DFT results

Q: What does PBE give for Al2AsSb (P-4m2, no. 115)?
A: The transverse speed of sound in a polycrystal is 2.934 km/s and the elastic Debye temperature is 324.6 K.

Task: estimate the PBEsol result for C40 TaSi2 (P6222, no. 180).
Answer: transverse speed of sound in a polycrystal 4.072 km/s and elastic Debye temperature 551.0 K
In experiments on TaSi2 (P6222), the Debye temperature is 465 K (calorimetric, low-temperature specific heat).

Task: estimate the GFN1-xTB (tight binding) result for GeSi7 (Pmm2).
Answer: transverse speed of sound in a polycrystal 4.232 km/s and elastic Debye temperature 498.3 K

Task: estimate the GFN1-xTB (tight binding) result for SiSn (P63mc, no. 186).
Answer: transverse speed of sound in a polycrystal 2.241 km/s and elastic Debye temperature 248.2 K

Q: What does PET-MAD-S 1.6 (machine-learned potential) give for wurtzite GaP?
A: The transverse speed of sound in a polycrystal is 3.493 km/s and the elastic Debye temperature is 423.2 K.
In experiments on GaP (F-43m), the transverse speed of sound is 3.75 km/s. In experiments on GaP (zincblende, F-43m), the Debye temperature is 456 K.

Task: estimate the LDA result for rock-salt ZrC (Fm-3m, no. 225).
Answer: transverse speed of sound in a polycrystal 5.084 km/s and elastic Debye temperature 719.9 K
Experimentally, it has a Debye temperature of 587 K (diffraction).

Q: What does MACE-MPA-0 (machine-learned potential) give for BC8 C?
A: The transverse speed of sound in a polycrystal is 12.00 km/s and the elastic Debye temperature is 2202 K.
As measured, C (cubic, Fd-3m) has a transverse speed of sound of 12.31 km/s (298 K, quasi-isotropic). As measured, C (diamond, Fd-3m) has a Debye temperature of 2230 K.

Q: What does LDA give for Hg4S3Te (I-42m) (Fmm2 order)?
A: The transverse speed of sound in a polycrystal is 1.357 km/s and the elastic Debye temperature is 152.5 K.

Task: estimate the PBE result for Y2O3 (P21/m, no. 11).
Answer: transverse speed of sound in a polycrystal 2.695 km/s and elastic Debye temperature 375.9 K
Experiment gives Y2O3 (Ia-3) a transverse speed of sound of 3.712 km/s (polycrystal, 99.7% dense, ultrasonic). Experiment gives Y2O3 (cubic, Ia-3) a Debye temperature of 465 K (single crystal).

Q: What does PBEsol give for Sc2YInN4 (Pmm2, no. 25)?
A: The transverse speed of sound in a polycrystal is 4.599 km/s and the elastic Debye temperature is 656.3 K.

Q: What does PBE give for Cu?
A: The transverse speed of sound in a polycrystal is 2.401 km/s and the elastic Debye temperature is 350.7 K.
In the lab, it shows a transverse speed of sound of 2320 m/s (A1 (fcc)) and a Debye temperature of 342 K (from elastic constants).

Q: What does Stillinger-Weber (force field) give for Hg4S2SeTe (P1, no. 1) (58% unlike-species pairs, P1 ordering)?
A: The transverse speed of sound in a polycrystal is 1.559 km/s and the elastic Debye temperature is 172.1 K.

Task: estimate the PBE result for calcite-type VBO3.
Answer: transverse speed of sound in a polycrystal 4.841 km/s and elastic Debye temperature 769.7 K

Task: estimate the PBEsol result for RbTlBr4 (P21/c, no. 14).
Answer: transverse speed of sound in a polycrystal 1.037 km/s and elastic Debye temperature 104.6 K

Task: estimate the MACE-MPA-0 (machine-learned potential) result for MgCd2HgS4 (P1, no. 1) (67% unlike-species pairs, P1 ordering).
Answer: transverse speed of sound in a polycrystal 1.778 km/s and elastic Debye temperature 202.1 K

Q: What does PBEsol give for CuIrAl (Pmmm)?
A: The transverse speed of sound in a polycrystal is 2.516 km/s and the elastic Debye temperature is 332.9 K.